Computed values

| Compound | Space group | System | Functional | ρ_ph(300 K) in the ab plane [μΩ·cm] | c-axis resistivity due to electron-phonon scattering at 300 K [μΩ·cm] | Electron-phonon mass enhancement parameter λ | Conduction-electron mean free path at 300 K [nm] | lab value |
|---|---|---|---|---|---|---|---|---|
| Zr4Cu | I4/mmm | on the lattice of Zr4Ag | r2SCAN meta-GGA | 91.74 | 132.2 | 0.895 | 2.444 | - |
| B2C2Y | P4/mbm | on the lattice of LaB2C2 | DFT (PBEsol) | 27.41 | 32.52 | 0.701 | 5.698 | unstrained B2C2Y (P4/mbm): electron–phonon coupling constant 0.4 (polycrystal, by McMillan's formula, McMillan formula with Tc = 1.0 K) |
| BSeTiZr | P-6m2 | on the lattice of ZrTiCSe | r2SCAN meta-GGA | 21.32 | 76.60 | 0.378 | 5.229 | - |
| AlNi2Sr | R-3m | - | r2SCAN meta-GGA | 9.635 | 73.28 | 0.274 | 9.682 | - |